zincblende Si0.5Ge0.5(110) surface in F-43m, H-passivated thin film, t = 9.9 Å by HSE06@PBE => calculated smallest valence-to-conduction band gap at the same k-point 1.741 eV
Cd4S2SeTe in Cm, (010) surface, 4.3 Å film by HSE06@PBE => calculated smallest valence-to-conduction band gap at the same k-point 3.066 eV
LiGaSSe in Pmn2_1 by GGA-PBEsol => calculated smallest valence-to-conduction band gap at the same k-point 0.793 eV
InAlO3(10-10) surface in P6_3/mmc, thickness t = 11.3 Å by r²SCAN+rVV10 => calculated smallest valence-to-conduction band gap at the same k-point 2.006 eV
ordered Sc0.5Ga0.5N(10-10) surface in R-3m, thickness t = 3.6 Å by DFT-LDA => calculated smallest valence-to-conduction band gap at the same k-point 1.333 eV
Ge2SSe in Cm by GLLB-SC => calculated smallest valence-to-conduction band gap at the same k-point 0.448 eV; vs observed: Ge2SSe (alloy, Pnma): smallest direct gap 1.38 eV (polarised absorption and photoreflectance)
HfSSe in P2/m, 2D sheet, 3 monolayers by GGA-PBEsol => calculated smallest valence-to-conduction band gap at the same k-point 0.500 eV
Cd2ZnS2Se(100) surface in I-4m2, thickness t = 4.1 Å by HSE06@PBE => calculated smallest valence-to-conduction band gap at the same k-point 2.868 eV
ordered GaP0.4As0.6(100) surface in Imm2, thickness t = 7.9 Å by HSE06@PBE => calculated smallest valence-to-conduction band gap at the same k-point 1.754 eV; vs observed: bulk GaP0.4As0.6 (alloy, F-43m): band gap 1.91 eV (300 K)
BiSb3Te6 in Cm, sheet, 1 layer by r²SCAN => calculated smallest valence-to-conduction band gap at the same k-point 1.057 eV; vs observed: bulk BiSb3Te6 (alloy, R-3m): band gap 0.17 eV (FTIR absorption edge)
Ga2AlSbAs2 in I-4m2 by GGA-PBEsol => calculated smallest valence-to-conduction band gap at the same k-point 0.263 eV
hexagonal Y2O3(11-20) surface in P-3m1, thickness t = 5.5 Å by HSE06@PBE => calculated smallest valence-to-conduction band gap at the same k-point 3.744 eV; vs observed: bulk Y2O3 (cubic, Ia-3): band gap 5.6 eV
PbSe, film, in (001) orientation,, approx. thickness 9 Å, Sn instead of the outermost Pb by GGA-PBEsol => calculated smallest valence-to-conduction band gap at the same k-point 0.261 eV
Na5Cl3Br2 in C2/m, (100) surface, 13.6 Å film by BLYP => calculated smallest valence-to-conduction band gap at the same k-point 4.704 eV
wurtzite ZnSe in P63mc, (10-10) surface, 7.0 Å film by HSE06@PBE => calculated smallest valence-to-conduction band gap at the same k-point 2.852 eV; vs observed: bulk ZnSe (wurtzite, P63mc): band gap 2.8 eV (0 K, direct)
LaYO3(11-20) surface in P3m1, thickness t = 7.6 Å by GGA-PBEsol => calculated smallest valence-to-conduction band gap at the same k-point 3.188 eV
wurtzite AlN in P63mc by HSE06@PBE => calculated smallest valence-to-conduction band gap at the same k-point 5.539 eV; vs observed: band gap 6.0 eV (direct)
MgZn4S5, (11-20) film, about 8 Å thick (on the ordered crystal's own axes) by HSE06@PBE => calculated smallest valence-to-conduction band gap at the same k-point 3.742 eV
Mg2SnBr6 in C2/m, 2D sheet, 2 monolayers by PBE+D3 => calculated smallest valence-to-conduction band gap at the same k-point 3.163 eV
3R-MoS2, 2D sheet, layer number N = 1 by revPBE => calculated smallest valence-to-conduction band gap at the same k-point 1.770 eV
TiSiO4(100) surface in Cmmm, thickness t = 6.2 Å by GGA-PBEsol => calculated smallest valence-to-conduction band gap at the same k-point 3.454 eV
In2AlP3(10-10) surface in P-3m1, thickness t = 6.6 Å by GGA-PBE (remark: doubtful: the gap is so narrow that the bands may be crossed or inverted) => calculated smallest valence-to-conduction band gap at the same k-point 0.099 eV
sphalerite (ZnS), (110) surface plane, thickness t = 5.7 Å by HSE06+D3(BJ) => calculated smallest valence-to-conduction band gap at the same k-point 3.679 eV; vs observed: bulk ZnS (zinc blende, F-43m): band gap 3.7 eV
sinoite (Si2N2O), (010) surface plane, thickness t = 8.2 Å by RPBE => calculated smallest valence-to-conduction band gap at the same k-point 3.223 eV
chalcopyrite MgSiN2(110) surface, thickness t = 4.9 Å by HSE06@PBE => calculated smallest valence-to-conduction band gap at the same k-point 3.498 eV; vs observed: MgSiN2 (Pna21): smallest direct gap 6.35 eV (film, optical transmittance)
ordered CuGa0.5Al0.5O2(10-10) surface in P-3m1, thickness t = 7.6 Å by DFT-LDA => calculated smallest valence-to-conduction band gap at the same k-point 1.520 eV
GaAlNP(11-20) surface in P3m1, thickness t = 8.9 Å by HSE => calculated smallest valence-to-conduction band gap at the same k-point 1.422 eV
C40 MoSi2 by HSE => calculated smallest valence-to-conduction band gap at the same k-point 1.142 eV
LaBiS3 in P3m1, (11-20) surface, 9.2 Å film by LAK => calculated smallest valence-to-conduction band gap at the same k-point 2.450 eV
SiS2 in P21/c, sheet, 2 layers by HSE06@PBE => calculated smallest valence-to-conduction band gap at the same k-point 4.400 eV
Mg2SnSiN4 in I-4, (100) surface, 11.8 Å film by HSE06@PBE => calculated smallest valence-to-conduction band gap at the same k-point 0.577 eV
NaMgF3 in Pnma, (001) surface, 8.0 Å film by r²SCAN => calculated smallest valence-to-conduction band gap at the same k-point 6.755 eV